r2SCAN+SOC predicts that Cr3Si-type Ti$_3$Pt has a volume of 16 Å³ per atom. In the lab, it shows a volume of 15.91 Å³/atom (diffraction). r2SCAN meta-GGA gives PdNiGe$_2$Si$_2$ [R$\bar{3}$m, No. 166] (at the lattice parameters of CoNiGe$_2$Si$_2$) a calculated band gap of 0.0 eV.